Simulation summary

crystal, space group, case, experimental value, method, result
Zn₇S₆Te, "Imm2, no. 44", -, -, Stillinger-Weber (force field), GH 28.98 GPa; aggregate Young's modulus Y (VRH) 78.22 GPa; maximum phonon frequency at Γ (simulation cell) 460.4 cm^-1; Poisson's ratio from the Hill-averaged bulk and shear moduli 0.350; longitudinal wave speed cL in a polycrystal 5.365 km s⁻¹; polycrystalline transverse sound velocity 2.579 km s⁻¹
ε-FeSi, "P2₁3, no. 198", -, "shear modulus = 116.5 GPa (ultrasonic interferometry with synchrotron X-rays), Young's modulus = 310 GPa", PBEsol, GH 149.3 GPa; aggregate Young's modulus Y (VRH) 371.2 GPa; energy relative to the CsCl-type phase -3.29 meV/atom; Poisson's ratio from the Hill-averaged bulk and shear moduli 0.243; longitudinal wave speed cL in a polycrystal 8.212 km s⁻¹; polycrystalline transverse sound velocity 4.787 km s⁻¹
NaSrIrH₆, "F-43m, no. 216", -, -, SevenNet-l3i5 (machine-learned potential), GH 15.22 GPa; aggregate Young's modulus Y (VRH) 40.73 GPa; second-order elastic constant C11 62.99 GPa; second-order elastic constant C12 31.37 GPa; second-order elastic constant C44 14.84 GPa; Poisson's ratio from the Hill-averaged bulk and shear moduli 0.338
NbTi₂InB, "P4/mmm, no. 123", -, -, PET-OMat-S (machine-learned potential), GH 67.98 GPa; aggregate Young's modulus Y (VRH) 174.8 GPa; second-order elastic constant C11 247.1 GPa; second-order elastic constant C12 73.12 GPa; second-order elastic constant C13 76.69 GPa; second-order elastic constant C33 278.6 GPa
Ba₂GaTaO₆, "Fm-3m, no. 225", -, -, MACE-MPA-0+D3(BJ) (machine-learned potential), GH 85.20 GPa; aggregate Young's modulus Y (VRH) 216.0 GPa; second-order elastic constant C11 234.8 GPa; second-order elastic constant C12 114.7 GPa; second-order elastic constant C44 107.7 GPa; Poisson's ratio from the Hill-averaged bulk and shear moduli 0.267
Lu₂ZnTiO₆, "R-3, no. 148", -, -, SevenNet-0 (machine-learned potential), GH 54.74 GPa; aggregate Young's modulus Y (VRH) 143.2 GPa; second-order elastic constant C11 256.1 GPa; second-order elastic constant C12 138.7 GPa; second-order elastic constant C13 59.75 GPa; second-order elastic constant C33 157.1 GPa
Ga₄Al₂P₅Sb, "P3m1, no. 156", -, -, GFN1-xTB (tight binding), GH 29.63 GPa; aggregate Young's modulus Y (VRH) 77.87 GPa; second-order elastic constant C11 112.4 GPa; second-order elastic constant C12 57.12 GPa; second-order elastic constant C13 35.90 GPa; second-order elastic constant C33 145.4 GPa
TiZrMoSi₆, "P2, no. 3", -, -, MACE-MPA-0 (machine-learned potential), GH 114.5 GPa; aggregate Young's modulus Y (VRH) 285.6 GPa; Poisson's ratio from the Hill-averaged bulk and shear moduli 0.247; longitudinal wave speed cL in a polycrystal 8.194 km s⁻¹; polycrystalline transverse sound velocity 4.747 km s⁻¹; θD from the mean sound velocity 641.0 K
CaIn2PbBr6, R3, -, -, SevenNet-0 (machine-learned potential), GH 5.18 GPa; aggregate Young's modulus Y (VRH) 14.41 GPa; second-order elastic constant C11 32.77 GPa; second-order elastic constant C12 23.59 GPa; second-order elastic constant C13 18.41 GPa; second-order elastic constant C33 22.12 GPa
BaPdBi₂O₆, "R3, no. 146", -, -, PBEsol, GH 32.88 GPa; aggregate Young's modulus Y (VRH) 85.98 GPa; second-order elastic constant C11 150.1 GPa; second-order elastic constant C12 77.65 GPa; second-order elastic constant C13 40.79 GPa
Au₃VTe₄, "P-43m, no. 215", -, -, PET-MAD-S 1.6 (machine-learned potential), GH 11.07 GPa; aggregate Young's modulus Y (VRH) 29.85 GPa; second-order elastic constant C11 45.83 GPa; second-order elastic constant C12 26.48 GPa; second-order elastic constant C44 12.10 GPa; Poisson's ratio from the Hill-averaged bulk and shear moduli 0.349
MgSnAs₂, "Pna2₁, no. 33", -, -, PET-MAD-S 1.6 (machine-learned potential), GH 21.56 GPa; aggregate Young's modulus Y (VRH) 56.80 GPa; Poisson's ratio from the Hill-averaged bulk and shear moduli 0.317; longitudinal wave speed cL in a polycrystal 4.292 km s⁻¹; polycrystalline transverse sound velocity 2.222 km s⁻¹; θD from the mean sound velocity 244.3 K
RbKPdBr₂Cl₂, "P2/m, no. 10", -, -, PBEsol, GH 7.24 GPa; aggregate Young's modulus Y (VRH) 18.19 GPa; maximum phonon frequency at Γ (simulation cell) 330.9 cm^-1; ΔE_mix vs. Pmmm RbKPdBr₄ and Pmmm RbKPdCl₄ 0.561 meV/atom; Poisson's ratio from the Hill-averaged bulk and shear moduli 0.256; longitudinal wave speed cL in a polycrystal 2.542 km s⁻¹
Ge₃Si₁₁, "R3m, no. 160", -, -, Tersoff (force field), GH 53.83 GPa; aggregate Young's modulus Y (VRH) 135.3 GPa; second-order elastic constant C11 174.7 GPa; second-order elastic constant C12 57.40 GPa; second-order elastic constant C13 46.47 GPa; second-order elastic constant C33 184.3 GPa
TiSiO₄, "F-43m, no. 216", -, -, PBEsol, GH 25.79 GPa; aggregate Young's modulus Y (VRH) 72.07 GPa; second-order elastic constant C11 139.8 GPa; second-order elastic constant C12 105.6 GPa; second-order elastic constant C44 33.95 GPa
BeAg₂TiSe₄, "I-42m, no. 121", -, -, SevenNet-l3i5 (machine-learned potential), GH 10.92 GPa; aggregate Young's modulus Y (VRH) 30.60 GPa; second-order elastic constant C11 58.94 GPa; second-order elastic constant C12 44.64 GPa; second-order elastic constant C13 48.24 GPa; second-order elastic constant C33 72.34 GPa
RuTe2, Pa-3, at 2 GPa, -, r²SCAN, GH 88.58 GPa; aggregate Young's modulus Y (VRH) 216.8 GPa; second-order elastic constant C11 281.4 GPa; second-order elastic constant C12 55.25 GPa; second-order elastic constant C44 75.20 GPa
ordered In₀.₅Ga₀.₅Se₀.₅S₀.₂₅Te₀.₂₅, "Cm, no. 8", -, -, LDA, GH 17.12 GPa; aggregate Young's modulus Y (VRH) 43.26 GPa; maximum phonon frequency at Γ (simulation cell) 299.6 cm^-1; Poisson's ratio from the Hill-averaged bulk and shear moduli 0.264
LuAu₄Sn, "P6/mmm, no. 191", -, -, PET-OMat-S (machine-learned potential), GH 10.30 GPa; aggregate Young's modulus Y (VRH) 29.74 GPa; second-order elastic constant C11 137.3 GPa; second-order elastic constant C12 127.6 GPa; second-order elastic constant C13 54.62 GPa; second-order elastic constant C33 97.23 GPa
ordered Cd₀.₂₅Zn₀.₇₅Te₀.₂₅S₀.₇₅, "Amm2, no. 38", -, -, PET-MAD-S 1.6 (machine-learned potential), GH 24.05 GPa; aggregate Young's modulus Y (VRH) 63.55 GPa; maximum phonon frequency at Γ (simulation cell) 302.1 cm^-1; ΔE_mix vs. Amm2 CdZn₃S₄ and Amm2 CdZn₃Te₄ 88.07 meV/atom; Poisson's ratio from the Hill-averaged bulk and shear moduli 0.321; longitudinal wave speed cL in a polycrystal 4.375 km s⁻¹
Ca2YS3, P-3m1, -, -, PET-OMat-S (machine-learned potential), GH 44.45 GPa; aggregate Young's modulus Y (VRH) 109.5 GPa; second-order elastic constant C11 123.9 GPa; second-order elastic constant C12 34.67 GPa; second-order elastic constant C13 44.67 GPa; second-order elastic constant C33 115.0 GPa
Li2Ba2BiAs, P-6m2, -, -, PET-OMat-S+D3(BJ) (machine-learned potential), GH 24.58 GPa; aggregate Young's modulus Y (VRH) 59.00 GPa; second-order elastic constant C11 70.03 GPa; second-order elastic constant C12 15.01 GPa; second-order elastic constant C13 21.24 GPa; second-order elastic constant C33 44.46 GPa
TaNb₃Pt, "Cm, no. 8", -, -, PET-OMat-S (machine-learned potential), GH 58.59 GPa; aggregate Young's modulus Y (VRH) 159.2 GPa; maximum phonon frequency at Γ (simulation cell) 225.5 cm^-1; ΔE_mix vs. C2/m Nb₄Pt and C2/m Ta₄Pt -3.410 meV/atom; Poisson's ratio from the Hill-averaged bulk and shear moduli 0.359; longitudinal wave speed cL in a polycrystal 4.642 km s⁻¹
RbCd₄P₂As, "P4/mmm, no. 123", -, -, PBEsol, GH 12.69 GPa; aggregate Young's modulus Y (VRH) 33.47 GPa; second-order elastic constant C11 81.61 GPa; second-order elastic constant C12 15.23 GPa; second-order elastic constant C13 14.25 GPa